DFT results

[GGA-PBEsol] ZrVN2 in P-3m1, -1.5% biaxial strain in the (0001) plane: a-axis lattice constant = 2.892 Å, unit-cell parameter c = 5.564 Å, theoretical density = 7.009 g/cm^3, mean NN distance = 2.122 Å, smallest first-neighbour distance of vanadium = 2.066 Å, maximum first-shell V–neighbour separation r_max = 2.066 Å
[GGA-PBEsol] AuBSi in P6₃/mmc, no. 194: a-axis lattice constant = 3.447 Å, theoretical density = 9.521 g/cm^3, mean NN distance = 2.267 Å
[GGA-PBEsol] Bi2Te3, sheet: a-axis lattice constant = 4.346 Å, mean NN distance = 3.080 Å, height difference Δz between the highest and lowest atoms = 7.506 Å
[r²SCAN] Pb3CdSe4 in C2/m, +1.5% biaxial strain in the (100) plane: a-axis lattice constant = 13.97 Å, cell length b = 4.345 Å, unit-cell parameter c = 7.559 Å, theoretical density = 7.728 g/cm^3, mean NN distance = 2.947 Å, smallest first-neighbour distance of selenium = 2.896 Å
[GGA-PBEsol] tetrataenite (NiFe), +1.5% (001) biaxial strain: a-axis lattice constant = 2.520 Å, unit-cell parameter c = 3.479 Å, theoretical density = 8.607 g/cm^3, mean NN distance = 2.490 Å, smallest first-neighbour distance of nickel = 2.490 Å, maximum first-shell Ni–neighbour separation r_max = 2.520 Å; vs experiment: unstrained NiFe (tetrataenite, P4/mmm): a = 2.533, c = 3.582 Å (X-ray diffraction), density = 8.275 g/cm³ (calculated from cell)
[r²SCAN] SrCu₂Sb₂ in P4/nmm, no. 129, -1% (001) biaxial strain: a-axis lattice constant = 4.518 Å, unit-cell parameter c = 10.90 Å, theoretical density = 6.843 g/cm^3, mean NN distance = 2.780 Å, smallest first-neighbour distance of strontium = 3.404 Å, maximum first-shell Sr–neighbour separation r_max = 4.004 Å; vs experiment: unstrained SrCu2Sb2 (CaBe2Ge2-type tetragonal, P4/nmm): a = 4.516, c = 10.901 Å (300 K, powder XRD)
[r²SCAN] In₃Al₂BN₆ in P3m1, no. 156: a-axis lattice constant = 3.249 Å, unit-cell parameter c = 16.09 Å, theoretical density = 5.571 g/cm^3, mean NN distance = 1.888 Å
[GGA-PBE] Cu2In5 in I4/mmm: a-axis lattice constant = 3.249 Å, unit-cell parameter c = 29.18 Å, theoretical density = 7.561 g/cm^3, mean NN distance = 2.973 Å, smallest first-neighbour distance of indium = 2.856 Å, maximum first-shell In–neighbour separation r_max = 3.472 Å
[GGA-PBEsol] TaNbAsP in Imm2, -2.4% biaxial strain in the (100) plane: a-axis lattice constant = 3.418 Å, cell length b = 3.323 Å, unit-cell parameter c = 11.17 Å, theoretical density = 9.945 g/cm^3, mean NN distance = 2.524 Å, smallest first-neighbour distance of niobium = 2.501 Å
[GGA-PBE] Mg₂Cu₃Zn in R-3m, no. 166: a-axis lattice constant = 5.042 Å, unit-cell parameter c = 12.13 Å, theoretical density = 5.683 g/cm^3, mean NN distance = 2.636 Å
[r²SCAN] ordered Ti₀.₅Zr₀.₅O₂ in R-3m, no. 166, under 20 GPa pressure: a-axis lattice constant = 3.455 Å, unit-cell parameter c = 33.01 Å, theoretical density = 5.928 g/cm^3, mean NN distance = 2.040 Å, smallest first-neighbour distance of oxygen = 1.940 Å, maximum first-shell O–neighbour separation r_max = 2.497 Å; vs experiment: Ti0.5Zr0.5O2 (orthorhombic, Pbcn) at ambient pressure: density = 5.15 g/cm³ (theoretical density from unit cell)
[r²SCAN] K₄AgAuBi₂ in C2/m, no. 12, -0.5% (100) biaxial strain: a-axis lattice constant = 8.252 Å, cell length b = 10.61 Å, unit-cell parameter c = 6.437 Å, theoretical density = 5.182 g/cm^3, mean NN distance = 3.184 Å, smallest first-neighbour distance of gold = 2.763 Å
[PBE+U] Na3Mn6O13 in C2/m: a-axis lattice constant = 14.54 Å, cell length b = 3.849 Å, unit-cell parameter c = 9.089 Å, angle β between the conventional lattice vectors a and c = 100.0 °
[GGA-PBE] ordered Ta₀.₅Nb₀.₅ in P4/nmm, no. 129, -2% (001) biaxial strain: a-axis lattice constant = 3.247 Å, unit-cell parameter c = 13.58 Å, theoretical density = 12.70 g/cm^3, mean NN distance = 2.852 Å, smallest first-neighbour distance of tantalum = 2.854 Å, maximum first-shell Ta–neighbour separation r_max = 2.864 Å
[GGA-PBEsol] GeSb2Se2Te2, sheet: a-axis lattice constant = 4.061 Å, mean NN distance = 2.838 Å, height difference Δz between the highest and lowest atoms = 10.73 Å, smallest first-neighbour distance of selenium = 2.631 Å, maximum first-shell Se–neighbour separation r_max = 2.781 Å
[GGA-PBEsol] CuCo2O2S2 in Imma, -0.5% uniaxial strain along [001]: a-axis lattice constant = 5.881 Å, cell length b = 6.515 Å, unit-cell parameter c = 8.408 Å, theoretical density = 5.723 g/cm^3, mean NN distance = 2.020 Å, smallest first-neighbour distance of copper = 2.081 Å
[GGA-PBEsol] NiAl₂ in P-3m1, no. 164: a-axis lattice constant = 2.783 Å, unit-cell parameter c = 6.055 Å, theoretical density = 4.606 g/cm^3, mean NN distance = 2.457 Å
[GGA-PBEsol] ordered Si₀.₅Sn₀.₅ in Pmma, no. 51, -3.6% (100) biaxial strain: a-axis lattice constant = 4.283 Å, cell length b = 4.092 Å, unit-cell parameter c = 5.800 Å, theoretical density = 4.795 g/cm^3, mean NN distance = 2.478 Å, smallest first-neighbour distance of silicon = 2.419 Å
[GGA-PBE] CuInAl in Amm2, no. 38: a-axis lattice constant = 9.047 Å, cell length b = 5.140 Å, unit-cell parameter c = 9.111 Å, theoretical density = 6.439 g/cm^3, mean NN distance = 2.665 Å, smallest first-neighbour distance of copper = 2.568 Å
[PBE+U] Fe₃B₂O₆ in Pnnm, no. 58: a-axis lattice constant = 4.629 Å, cell length b = 5.619 Å, unit-cell parameter c = 8.682 Å
[rev-vdW-DF2] hexagonal BN: a-axis lattice constant = 2.513 Å, unit-cell parameter c = 6.569 Å, theoretical density = 2.295 g/cm^3, mean NN distance = 1.451 Å, smallest first-neighbour distance of boron = 1.451 Å, maximum first-shell B–neighbour separation r_max = 1.451 Å; vs experiment: a = 2.504, c = 6.661 Å (hexagonal (h-BN)), density = 2.255 g/cm³ (hexagonal, 293 K)
[GGA-PBE] TiVMoN₃ in P3m1, no. 156, under 1.5 GPa pressure: a-axis lattice constant = 2.945 Å, unit-cell parameter c = 7.536 Å, theoretical density = 6.945 g/cm^3, mean NN distance = 2.090 Å, smallest first-neighbour distance of vanadium = 2.035 Å, maximum first-shell V–neighbour separation r_max = 2.111 Å
[DFT-LDA] CdZnSeTe in Pmm2, no. 25, -2% (001) biaxial strain: a-axis lattice constant = 4.113 Å, cell length b = 4.161 Å, unit-cell parameter c = 6.156 Å, theoretical density = 6.058 g/cm^3, mean NN distance = 2.511 Å, smallest first-neighbour distance of selenium = 2.443 Å
[GGA-PBE] Li₂TaNbO₆ in C2, no. 5, +1.5% [010] uniaxial strain: a-axis lattice constant = 5.074 Å, cell length b = 9.869 Å, unit-cell parameter c = 5.144 Å, theoretical density = 5.018 g/cm^3, mean NN distance = 1.981 Å, smallest first-neighbour distance of lithium = 2.048 Å